PBE gives rhombohedral TaAl (R-3m) a volume of 17.3 Å^3/atom.
r2SCAN predicts that hexagonal W6MoN7 (P-6m2) (biaxial ε_∥ = +2%, (11-20) plane) has a volume of 10.5 Å^3/atom.
PET-OMAD-S (machine-learned potential) predicts that β-CsCl has a volume of 40.9 Å^3/atom. Experimentally, it has a volume of 43.24 Å³/atom (diffraction).
Tersoff (force field) gives wurtzite GaAs (biaxial ε_∥ = -2%, (10-10) plane) a volume of 22.0 Å^3/atom. In experiments on unstrained GaAs (F-43m), the volume is 22.59 Å³/atom (diffraction).
PBEsol predicts that orthorhombic Fe3PtB2 (Fmm2) has a volume of 9.7 Å^3/atom.
LDA predicts that perovskite MgCNi3 has a volume of 10.5 Å^3/atom.
MACE-MPA-0 (machine-learned potential) predicts that tetragonal PtAl (P4/mmm) has a volume of 14.7 Å^3/atom.
WC gives VFe2Al (Fm-3m) (-1% biaxial strain in the (110) plane) a volume of 11.2 Å^3/atom.
MACE-MPA-0 (machine-learned potential) gives cubic NiRu (Pm-3m) (at a pressure of 1.5 GPa) a volume of 12.4 Å^3/atom.
PET-OMAD-S (machine-learned potential) predicts that ScAlB2N4 (R3m) has a volume of 8.9 Å^3/atom.
PBE predicts that rhombohedral ScCrO3 (R3c) (AFM stacking of FM (0001) layers) has a volume of 10.7 Å^3/atom.
PBEsol predicts that trigonal CaTiMoO6 (P312) (uniaxial strain ∥ [0001]: +2%) has a volume of 12.6 Å^3/atom.
PET-MAD-S 1.6 (machine-learned potential) gives Sc3GaO6 (R3) (-1.5% biaxial strain in the (11-20) plane) a volume of 11.0 Å^3/atom.
PET-OMAD-S (machine-learned potential) gives Ga3PO7 (R3m) (+1% biaxial strain in the (0001) plane) a volume of 11.3 Å^3/atom. Experimentally, unstrained Ga3PO7 (R3m) has a volume of 11.06 Å³/atom (293 K, diffraction).
PET-OMat-S (machine-learned potential) gives orthorhombic HfO2 (Pca2_1) a volume of 11.2 Å^3/atom. Experimentally, HfO2 (P21/c) has a volume of 11.53 Å³/atom (diffraction).
r²SCAN+rVV10 gives monoclinic CPb3 (Pm) a volume of 28.6 Å^3/atom.
PET-MAD-S 1.6 (machine-learned potential) gives rhombohedral ScInB2O6 (R-3) (uniaxial strain ∥ [1-100]: +1.2%) a volume of 10.3 Å^3/atom.
MACE-MPA-0 (machine-learned potential) gives α-quartz SiO2 a volume of 13.4 Å^3/atom. Experiment gives it a volume of 12.58 Å³/atom (diffraction).
PET-OMAD-S (machine-learned potential) predicts that orthorhombic AgCu2Sn (Pmn2_1) has a volume of 15.3 Å^3/atom.
PBE gives tetragonal Ni2TeO6 (P4_2/mnm) a volume of 10.3 Å^3/atom.
PET-OMat-S (machine-learned potential) gives rhombohedral Al2PBi (R3m) (biaxial ε_∥ = +0.75%, (11-20) plane) a volume of 26.9 Å^3/atom.
GFN1-xTB (tight binding) predicts that tetragonal ordered Sn0.125Si0.375Ge0.5 (P-4m2) (uniaxial strain ∥ [001]: -1.6%) has a volume of 24.1 Å^3/atom.
PBEsol gives orthorhombic BaPbZr2O6 (Pmm2) a volume of 14.6 Å^3/atom.
revPBE predicts that tetragonal MgZn2O3 (I-4m2) (biaxial ε_∥ = +1.2%, (001) plane) has a volume of 12.7 Å^3/atom.